Computed values

crystal & symmetry & case & functional & remark & result & lab value \\
\hline
ZrPdSi & Pnma & neutral Zr vacancy, 24-atom cell, from the pure elements & DFT (r2SCAN) & - & formation energy 4.34 eV & - \\
TiP2O6F2 & P-3m1 & sheet, 3 layers & mTASK & - & electron effective mass 1.14 m_e & - \\
tetragonal lanthanum bismuth oxide LaBiO₄ & I4₁/a & - & DFT (r2SCAN) & - & formation energy -2.20 eV/atom & - \\
monoclinic intermetallic MoAl₅ & C2/c & Sr incorporated on the Mo sublattice, sublattice concentration 1/6 & HSE12 & - & density of states within about 0.4 eV of the Fermi level 0.203 states/eV per atom & - \\
orthorhombic strontium titanium cobalt oxide Sr₄TiCoO₈ & Cmmm & N incorporated on the O sublattice (next to 1 Co), sublattice concentration 1/16 & SOGGA & doubtful: it includes the strain energy of another functional's geometry & substitution energy 4.08 eV & - \\
orthorhombic gallium germanide Ga₅Ge & Cmmm & - & DFT-PBEsol & - & density of states within about 0.2 eV of the Fermi level 0.364 states/eV per atom & - \\
Ag3Al & C2/m & (100) surface, 4.0 Å film & r2SCAN+SOC & doubtful: it includes the strain energy of another functional's geometry & surface energy 1.03 J/m2 & - \\
triclinic bismuth tantalum oxide BiTaO₄ & P1̄ & - & optB88-vdW & - & calculated widest gap near the Fermi level 3.002 eV; calculated gap between filled and empty levels 3.002 eV & band gap 2.77 eV (powder, UV-visible diffuse reflectance) \\